Simulation summary

crystal	symmetry	functional	remark	top zone-centre optical mode [cm^-1]	expt.
TiPd4Al3	R-3m	MACE-MPA-0 (machine-learned potential)	without LO-TO splitting	268	-
TaRu2	I4_1/amd	PET-OMat-S (machine-learned potential)	without LO-TO splitting	219	-
HfTaS2Se2	C2/m	rVV10	without LO-TO splitting	314	-
HfTi3Ga2	Pmc21	PET-OMAD-S (machine-learned potential)	without LO-TO splitting	292	-
Nb3N2	R-3c	DFT-PBEsol	without LO-TO splitting	605	-
Zr4GaPN2	P-6m2	DFT-PBEsol	without LO-TO splitting	507	-
YTaO4	Pmn2_1	MACE-MPA-0 (machine-learned potential)	without LO-TO splitting	778	YTaO4 (M fergusonite (monoclinic)): highest zone-centre phonon 825 cm⁻¹ (Raman-active modes only, Raman spectroscopy)
LaTiPt2Zn	I-4m2	DFT-PBEsol	without LO-TO splitting	228	-
YPd2Sn2	P4/nmm	DFT-PBEsol	without LO-TO splitting	233	-
InAuAs2	C2/m	DFT-PBEsol	without LO-TO splitting	241	-
W2P3	C2/m	PET-OMAD-S (machine-learned potential)	without LO-TO splitting	466	-
Sc3PTe	P2_1/m	DFT-PBEsol	without LO-TO splitting	365	-
TiCoPtGa	I-4m2	DFT-PBEsol	without LO-TO splitting	287	-
Y2Pt6Si	R-3m	DFT-PBEsol	without LO-TO splitting	459	-
Sc2TiO5	Cmcm	SevenNet-0 (machine-learned potential)	without LO-TO splitting	756	-
Hf2ZrN2	R3m	PET-OMat-S (machine-learned potential)	without LO-TO splitting	472	-
CaIrSn	P-62m	DFT-PBEsol	without LO-TO splitting	222	-
Mg2PtSn	P6_3/mmc	PET-OMat-S (machine-learned potential)	without LO-TO splitting	300	-
WRu3CoSi5	P4mm	DFT-PBEsol	without LO-TO splitting	455	-
LaYRuCu	F-43m	DFT-PBEsol	without LO-TO splitting	154	-
PtPd6Au2	C2/m	MACE-MPA-0 (machine-learned potential)	without LO-TO splitting	178	-
LaAgSeTe	R-3m	SevenNet-0+D3(BJ) (machine-learned potential)	without LO-TO splitting	158	-
ordered GaSe0.75S0.25	Pmc2_1	rVV10	without LO-TO splitting	305	GaSe0.75S0.25 (alloy, P-6m2): highest zone-centre phonon 324.9 cm⁻¹ (300 K, Raman scattering)
CoPtNi2	I4/mmm	DFT-PBEsol	without LO-TO splitting	253	-
Hf2CuGe	P2_1/m	DFT-PBEsol	without LO-TO splitting	261	-
Hf5NbRu6	Immm	DFT-PBEsol	without LO-TO splitting	215	-
LaAuO3	P2_1/m	SevenNet-l3i5 (machine-learned potential)	without LO-TO splitting	558	-
CoAu2CuSn4	P3m1	DFT-PBEsol	without LO-TO splitting	244	-
CrTiHfN3	P3m1	DFT-PBEsol	not the ground state; without LO-TO splitting	595	-
B3N2P	I-4m2	DFT-PBEsol	without LO-TO splitting	1034	-
V2AlN	P63/mmc	PET-OMat-S (machine-learned potential)	without LO-TO splitting	586	-
SrIn2N2	P63/mmc	DFT-PBEsol	without LO-TO splitting	482	-